crystal, space group, system, observed, method, remark, result
PdInF6, P-1, uniaxial strain ∥ [100]: -1.2%, -, r²SCAN, -, distance from palladium to the furthest atom in its first coordination sphere 2.140 Å; average transverse strain 0.270 %
ordered Sn1.5Ge3.5C3, R3m, -, -, GGA-PBEsol, -, average volume per atom 15.9 Å³/atom
SrGaTaO5, C2/c, uniaxial strain ∥ [010]: -1.5%, -, PET-OMat-S (machine-learned potential), -, "strain energy per atom 1.926 meV atom⁻¹; σ (uniaxial, tension positive) -2.880 GPa"
Hf4MoN4, I4/m, in the unit cell of Hf4ZrN4, -, PET-MAD-S 1.6 (machine-learned potential), -, C44 115.6 GPa; ν_VRH 0.261; polycrystalline longitudinal sound velocity 5.169 km/s; transverse elastic wave velocity in the polycrystal 2.941 km/s; elastic Debye temperature θ_D 414.1 K
CuNbO3, C2/m, +3% uniaxial strain along [100], unstrained CuNbO3 (C2/m): band gap 2.0 eV, DD-r2SCANH, -, theoretical electronic band gap 2.53 eV
HfPdNiGa, F-43m, in the unit cell of TiPdNiGa, -, MS-B86bl, -, electronic density of states near the Fermi level (within about 0.2 eV) 0.593 states/eV per atom; mean Fermi speed 4.055 10⁵ m/s; largest local magnetic moment (spin contribution) 0.000 μB
ZnMn2TiO6, R3, (0001) in-plane biaxial strain of +0.75%, -, r²SCAN, -, average volume per atom 10.2 Å³/atom
Sc5SnSe4, I4/m, -, -, OFR2, doubtful: it includes the strain energy of another functional's geometry, heat of formation -1.50 eV per atom
t-HfO2, -, -, -, r²SCAN, doubtful: the result may have an error that comes from the set-up or the analysis, electron effective mass 0.86 m₀
TiMnO3, R3c, at 10 GPa, "TiMnO3 (R3c) at ambient pressure: ordered moment 3.9 μB (for Mn, 2 K, neutron diffraction)", HSE, -, "theoretical direct gap E_g,dir 2.949 eV; largest local magnetic moment (spin contribution) 4.075 μB"
InBPSb, Pmmm, -, -, GGA-PBEsol, -, crystallographic density D_x 6.059 g/cm³; average nearest-neighbor distance ⟨d_NN⟩ 2.556 Å; unit-cell edge length a 3.586 Å; cell length b 3.644 Å; lattice parameter c 5.837 Å; mean bond length between the B site and its 14 nearest neighbours 3.204 Å
Cu2HgPbS3Se, Cc, -, -, vdW-DF2, -, electronic density of states near the Fermi level (within about 0.4 eV) 0.426 states/eV per atom